First-principles data

Mn₂NiPd (I4/mmm) by DFT-r2SCAN → ρ_calc 8.56 g/cc, cohesion energy 4.17 eV per atom, density of states at the Fermi level 0.11 per eV per atom
Cu3PdO4 (P42/m) by DFT-r2SCAN (remark: the magnetic order is undecided) → maximum on-site magnetic moment 0.59 μB, spontaneous magnetization 0.00 T, magnitude of the spin polarization at the Fermi level 0.0 %, min(E_non-FM) − EFM -3 meV per magnetic atom
Pb2SnIF5 (Cm) by optB86b-vdW → calculated energy gap of a single layer in vacuum 2.74 eV
KFePO4 (Pmn21) by r2SCAN+U+rVV10 → ρ_calc 2.98 g/cc
Li₂Mn₄CdP₄ (Pmm2) by DFT-r2SCAN → maximum on-site magnetic moment 3.81 μB, spontaneous magnetization 0.00 T, min(E_non-FM) − EFM -514 meV per magnetic atom
Be2(H2PO2)3(OH) (C2) by DFT-PBE → ρ_calc 1.15 g/cc, formation energy with respect to competing phases 44 meV per atom, cohesion energy 4.30 eV per atom
NaFeS₂ (R3) by the learned potential PET-OMATPES, at its own relaxed structure and not DFT's → equilibrium volume V0 from a machine-learned potential 26.47 Å3/atom, energy of formation ΔEf from a machine-learned interatomic potential -0.719 eV per atom, ΔE above competing phases (ML potential) 135 meV per atom [expt.: NaFeS2 (I222): volume = 22.84 Å³/atom (diffraction)]
BaSr4O5 (I4/m) by HSEsol → ΔEf -2.8 eV per atom